MgCoCuZn2As3 (Pmm2) was studied in r2SCAN+rVV10 (remark: the magnetic order is undecided), where its maximum local moment m_max equals 0.82 μ_B, its magnetization equals 0.06 T, its abs((N_↑ − N_↓)/(N_↑ + N_↓)) at EF equals 20 % and its energy gain of the FM state over the most stable alternative spin configuration equals 0.0 meV per magnetic atom. Within HSE, Na2CdZrO4 (P2/c) is found to have a computed E_gap of 4.3 eV. Mn3AlC (Pm-3m) (double counting: fixed, bands: r2scan, kelvin: 600) was studied in r2SCAN+DMFT at 600 K with a fixed double counting, paramagnetic, where its computed paramagnetic-phase band gap from dynamical mean-field theory equals 0.0 eV, its largest screened local moment along one axis from paramagnetic DMFT equals 1.64 μ_B and its largest equal-time local moment ⟨m_z²⟩^(1/2) from dynamical mean-field theory (DMFT) equals 2.48 μ_B. Within r2SCAN+U, AgNi3Fe2O4(BO3)2 (Pbam) is found to have a net magnetization of 0.3 μ_B/atom. Within r²SCAN, HfMo2O6 (P2_1/c) is found to have a density ρ of 7.50 g cm⁻³, a signed distance to the hull of all other phases (positive above) of 19 meV/atom, an energy of cohesion of 6.51 eV per atom and a Fermi-level density of states of 0.11 per eV per atom. Within r2SCAN+rVV10, FeCoRhSbAs4 (P2_1/c) is found to have a density ρ of 8.04 g cm⁻³, a signed distance to the hull of all other phases (positive above) of 74 meV/atom, an energy of cohesion of 4.14 eV per atom and a Fermi-level density of states of 0.13 per eV per atom. Sc2Re (Pm) was studied in r²SCAN, where its atomic volume equals 21 A^3/atom. Within r²SCAN, Ti4CrMnInAl (R3m) is found to have an elastic shear modulus of 57 GPa and a Young modulus of 145 GPa. potassium monoferrite (KFeO2) (I-42d) was studied in r2SCAN+U, where its density ρ equals 3.35 g cm⁻³ and its signed distance to the hull of all other phases (positive above) equals 6 meV/atom. caesium antimony bromide (Cs3Sb2Br9) (P-3m1) was studied in HSE, where its computed E_gap equals 2.4 eV. Experimentally, it has an optical gap of 2.31 eV (layered vacancy-ordered perovskite, powder, UV-vis reflectance). Within r²SCAN, MnGeSi2N5 (P2_1/m) is found to have a maximum local moment m_max of 3.15 μ_B, a magnetization of 0.00 T and an energy gain of the FM state over the most stable alternative spin configuration of -127 meV per magnetic atom. Within r²SCAN, FeB3 (P-6m2) is found to have a maximum local moment m_max of 1.58 μ_B, a magnetization of 0.58 T, an abs((N_↑ − N_↓)/(N_↑ + N_↓)) at EF of 36 % and an energy gain of the FM state over the most stable alternative spin configuration of 22 meV per magnetic atom.